Computed values

r²SCAN-L gives TiSnO$_4$ (I4$_1$md) a volume of 11.4 Å³/atom.
r²SCAN+rVV10 gives MgScCo$_4$ (F$\bar{4}$3m) a density of states within about 0.4 eV of the Fermi level of 0.861 states/eV per atom, a spin polarisation near the Fermi level of -56.56 % and a largest spin moment on one atom of 1.726 μB.
hybrid DFT (HSE06) predicts that RbCoF$_6$ (R$\bar{3}$m) has a volume of 16.0 Å³/atom.
DFT-PBEsol gives HfNbSn (I4mm) (remark: without LO-TO splitting) a highest zone-center phonon of 183 cm-1.
DFT (LDA) gives Ti$_3$C$_2$N (P$\bar{3}$m1) (+2.4% uniaxial strain along [1-100], other dimensions held) a density of states within about 0.2 eV of the Fermi level of 0.246 states/eV per atom.
MACE-MPA-0 (machine-learned potential) predicts that LaScPd$_2$Ga$_2$ (P$\bar{3}$m1) has a volume of 20.4 Å³/atom.
In experiments on In0.25Ga0.75N (alloy, wurtzite, P63mc), the band gap is 2.71 eV (film, spectroscopic ellipsometry). hybrid DFT (HSE06) gives InGa$_3$N$_4$ (Amm2) (-2% biaxial strain in the (001) plane) a computed smallest direct gap of 1.990 eV.
SevenNet-0 (machine-learned potential) gives Zr$_2$V$_2$CN (P2/m) a lowest optical phonon at the zone centre (negative if imaginary) of 118.3 cm⁻¹.
hybrid DFT (HSE06) gives HgLaScCd (F$\bar{4}$3m) a formation energy of -0.41 eV/atom.
SevenNet-l3i5 (machine-learned potential) gives In$_2$AlGaS$_4$ (I$\bar{4}$2m) (remark: without LO-TO splitting) a highest zone-center phonon of 442 cm-1.
hybrid DFT (HSE06) gives AlBNP (Pmc2$_1$) (+1.5% biaxial strain in the (100) plane) a computed band gap of 1.55 eV.
HSEsol predicts that Cd$_3$HgS$_2$Te$_2$ (P3m1) has a computed band gap of 0.46 eV.
DFT-PBEsol gives NiCu$_6$Zn (P4/mmm) an elastic constant C33 of 210.9 GPa, an elastic constant C44 of 98.31 GPa, a Poisson's ratio (Hill average) of 0.337, a longitudinal speed of sound in a polycrystal of 5.208 km/s, a transverse speed of sound in a polycrystal of 2.582 km/s and an elastic Debye temperature of 383.6 K.
DFT-PBEsol predicts that CuAg$_2$In (I4/mmm) has a lowest optical phonon at the zone centre (negative if imaginary) of 85.78 cm⁻¹.
r²SCAN+rVV10 predicts that Sr$_4$GeSI$_2$ (P2/m) (remark: doubtful: it includes the strain energy of another functional's geometry) has a formation energy of -1.72 eV/atom.
TASK gives K2PtCl6-type potassium hexahydridosilicate a computed smallest direct gap of 4.729 eV.
DFT-PBEsol predicts that MgCdPb$_2$As$_4$ (I$\bar{4}$) (on the lattice of MgCdPb2P4) (remark: without LO-TO splitting) has a highest zone-center phonon of 338 cm-1.
optB88-vdW gives aluminum chloride (R$\bar{3}$) (remark: without LO-TO splitting) a highest zone-center phonon of 433 cm-1.
PET-OMat-S (machine-learned potential) gives Li$_2$Sr$_2$PAs (P$\bar{6}$m2) a shear modulus (Hill average) of 33.77 GPa, a Young's modulus (Hill average) of 79.54 GPa, an elastic constant C11 of 94.57 GPa, an elastic constant C12 of 18.57 GPa, an elastic constant C13 of 21.46 GPa and an elastic constant C33 of 63.36 GPa.
DFT (r2SCAN) predicts that Sr2SnO4 (P21/m) (on the lattice of Sr2GeO4) has a mean distance to the nearest neighbour of 2.056 Å and a mean distance from the Sn site to its 4 nearest neighbours of 1.935 Å.
Experiment gives unstrained Pd (Fm-3m) a volume of 14.75 Å³/atom (diffraction). TPSS predicts that palladium (Fm$\bar{3}$m) (-1.5% biaxial strain in the (111) plane) has a volume of 14.7 Å³/atom.
DFT-PBEsol predicts that CsYIn$_2$Br$_3$Cl$_3$ (P1) has a shear modulus (Hill average) of 2.42 GPa, a Young's modulus (Hill average) of 6.56 GPa, a highest zone-centre vibration of the computed cell of 241.0 cm⁻¹, an energy of mixing from CsYIn2Cl6 and CsYIn2Br6 in the R3 structure of -0.391 meV/atom, a Poisson's ratio (Hill average) of 0.356 and a longitudinal speed of sound in a polycrystal of 1.719 km/s.
DFT-PBEsol gives Hf$_6$ZnAg$_5$ (Cmm2) a density of states within about 0.4 eV of the Fermi level of 0.487 states/eV per atom, a shear modulus (Hill average) of 52.22 GPa, a Young's modulus (Hill average) of 138.2 GPa, a Poisson's ratio (Hill average) of 0.323, a longitudinal speed of sound in a polycrystal of 4.010 km/s and a transverse speed of sound in a polycrystal of 2.050 km/s.
DFT-PBEsol gives InAl$_3$N$_2$As$_2$ (P3m1) (+2.4% shear strain between [1-100] and [11-20]) a computed band gap of 0.00 eV.
r²SCAN+rVV10 predicts that LaNi$_4$Zn$_2$ (I4/mmm) has a formation energy of -0.21 eV/atom.
DFT (r2SCAN) gives Ti$_2$IrNi$_3$ (R$\bar{3}$m) a density of 9.824 g/cm³, a mean distance to the nearest neighbour of 2.503 Å, a lattice constant a of 4.680 Å, a lattice constant c of 12.41 Å and a mean distance from the Ti site to its 16 nearest neighbours of 2.853 Å.
hybrid DFT (HSE06) gives ThCr2Si2-type SrCo2Si2 (I4/mmm) (remark: doubtful: it includes the strain energy of another functional's geometry) a formation energy of -0.32 eV/atom.
DFT-PBEsol predicts that Ag2HgZrSTe3 (Cm) has a shear modulus (Hill average) of 6.13 GPa, a Young's modulus (Hill average) of 17.31 GPa, a Poisson's ratio (Hill average) of 0.411, a longitudinal speed of sound in a polycrystal of 2.510 km/s, a transverse speed of sound in a polycrystal of 0.977 km/s and an elastic Debye temperature of 106.4 K.
As measured, BN (P-6m2) has an optical gap of 6.04 eV (deep-UV cryogenic micro-photoluminescence of the exciton). DD-r²SCANH gives boron nitride (P$\bar{6}$m2) a computed band gap of 6.65 eV.
DFT-PBEsol predicts that Ag3DyGa2 (No. 191) (lattice parameters set to DyCu3Ga2 values) has a magnetic moment of 0.81 μB/atom.
DFT (r2SCAN) gives Ti$_4$MoWC$_4$ (Pm) (+1.5% biaxial strain in the (001) plane) a density of states within about 0.2 eV of the Fermi level of 0.302 states/eV per atom, an energy relative to the unstrained cell of 7.628 meV/atom and a mean in-plane stress, positive in tension of 6.687 GPa.
rVV10 predicts that CaAgSeBr (R$\bar{3}$m) has an elastic constant C13 of 19.56 GPa, an elastic constant C33 of 35.45 GPa, an elastic constant C44 of 12.60 GPa and a Poisson's ratio (Hill average) of 0.304.